Lattice constant a, by material and method

CeS (Fm-3m): calculated: r2SCAN+D4 5.789 Å; GGA-PBEsol 5.598 Å; DFT-LDA 5.567 Å; revTPSS 5.654 Å; r2SCAN meta-GGA 5.8 Å | lab: 5.79 Å (cubic)
rutile PdF2 (P42/mnm): calculated: GGA-PBE 4.915 Å | lab: 4.956 Å (rutile, X-ray powder diffraction); 4.93 Å (rutile); 4.94 Å (rutile type)
EuBi2O4Br (P4/mmm): calculated: GGA-PBE 3.949 Å; GGA-PBEsol 3.892 Å | lab: 3.901 Å (diffraction)
skutterudite EuRu4Sb12: calculated: GGA-PBE 9.399 Å; r2SCAN meta-GGA 9.341 Å; DFT-LDA 9.207 Å; LAK 9.51 Å; GGA-PBEsol 9.269 Å | lab: 9.282 Å (filled skutterudite)
BaPdSi (P213): calculated: r2SCAN meta-GGA 6.703 Å | lab: 6.666 Å (powder X-ray diffraction); 6.662 Å
Ho2CF2 (P-3m1): calculated: GGA-PBEsol 3.607 Å | lab: 3.64 Å (powder XRD)
kalsilite (KAlSiO4) (P63): calculated: GGA-PBEsol 5.158 Å; GGA-PBE 5.229 Å; r2SCAN meta-GGA 5.151 Å | lab: 5.1 Å (kalsilite); 5.16 Å (kalsilite)
C14 SrMg2 (P63/mmc): calculated: GGA-PBEsol 6.416 Å; GGA-PBE 6.484 Å | lab: 6.439 Å (MgZn2 type (C14)); 6.43 Å (C14 (MgZn2 type)); 6.475 Å; 6.484 Å
filled skutterudite GdFe4As12: calculated: PBE+U 8.342 Å | lab: 8.302 Å (filled skutterudite, polycrystal, powder X-ray diffraction)
ScCl3 (R-3): calculated: HSE06 hybrid DFT 6.457 Å; DFT-LDA 6.222 Å; r2SCAN meta-GGA 6.414 Å; GGA-PBEsol 6.36 Å; GGA-PBE 6.488 Å | lab: 6.384 Å (BiI3 type); 6.39 Å (DO5); 6.38 Å (hexagonal); 6.378 Å (293 K, diffraction)
B2 LuAu (Pm-3m): calculated: r2SCAN meta-GGA 3.508 Å; GGA-PBEsol 3.478 Å; GGA-PBE 3.537 Å | lab: 3.495 Å (diffraction)
Heusler Rh2MnSn: calculated: GGA-PBE 6.292 Å; r2SCAN meta-GGA 6.253 Å; LAK 6.365 Å; PBE0 6.259 Å; GGA-PBEsol 6.205 Å | lab: 6.242 Å (diffraction); 6.252 Å (diffraction)
Hg3B2O6 (R-3c): calculated: PBE+D3(BJ) 9.029 Å | lab: 8.894 Å (293 K, diffraction)
U2Pd2In (P4/mbm): calculated: GGA-PBEsol 7.463 Å | lab: 7.637 Å (tetragonal U3Si2-type, single crystal, diffraction)
AgAuF4 (I4/mcm): calculated: r2SCAN meta-GGA 5.702 Å; GGA-PBEsol 5.705 Å; DFT-LDA 5.522 Å; GGA-PBE 5.899 Å | lab: 5.791 Å (synchrotron powder XRD); 5.791 Å (diffraction)
FeAl2O4 (Fd-3m): calculated: r2SCAN meta-GGA 8.132 Å; PBE0 8.138 Å; DFT-LDA 8.044 Å; GGA-PBE 8.208 Å; HSE06 hybrid DFT 8.139 Å | lab: 8.12 Å (H1_1 (spinel type), diffraction); 8.15 Å (hercynite, spinel, 298 K, X-ray diffraction); 8.153 Å (spinel, X-ray diffraction)